DFT results

Pb4C3Ge in P-4m2 | LDA | energy of formation: 1.23 eV/atom
Pb2HfSnO6 in P4/mmm | PBEsol (remark: doubtful: it includes the strain energy of another functional's geometry) | energy of formation: -2.07 eV/atom
CsCl-type AgLi in Pm-3m | PBE+D3(BJ) | energy of formation: -0.24 eV/atom
tetragonal diplatinum silicide | PBEsol | energy of formation: -0.75 eV/atom; vs experiment: formation enthalpy = -190 kJ/mol (298.15 K, calorimetry)
In2Ga2NAs3 in Pm | PBEsol | energy of formation: -0.10 eV/atom
ordered Ge0.5Si0.5O2 in P321 | rev-vdW-DF2 (remark: doubtful: it includes the strain energy of another functional's geometry) | energy of formation: -2.23 eV/atom
SnReSe4 in P2/m | rSCAN (remark: doubtful: it includes the strain energy of another functional's geometry) | energy of formation: -0.24 eV/atom
Sc3AlN4 in Pm-3m | PBE | energy of formation: -1.63 eV/atom
Sn3S2Se4 in P3m1 | LDA (remark: doubtful: it includes the strain energy of another functional's geometry) | energy of formation: -0.36 eV/atom
tin monotelluride in P63/mmc | rev-vdW-DF2 | energy of formation: -0.25 eV/atom; vs experiment: SnTe (Fm-3m): formation enthalpy = -60.7 kJ/mol (298 K)
Zn2CuGeO4 in R3m | PBE | energy of formation: -1.03 eV/atom
Mg3Hg3S4Se2 in Cm | WC | energy of formation: -0.94 eV/atom
Cu2NiSn in Pm | r2SCAN (remark: doubtful: it includes the strain energy of another functional's geometry) | energy of formation: -0.03 eV/atom; vs experiment: Cu2NiSn (alloy, Fm-3m): formation enthalpy = -56.39 kJ/mol (298 K, tin solution drop calorimetry)
rock salt sodium iodide | PBEsol (remark: doubtful: the reference from which the result counts may be unsound) | energy of formation: -1.44 eV/atom; vs experiment: formation enthalpy = -287.8 kJ/mol (298 K)
Si2SeCTe5 in P3m1 | rVV10 | energy of formation: 0.54 eV/atom
PdNi3Ge2Si2 in Pm | PBE | energy of formation: -0.40 eV/atom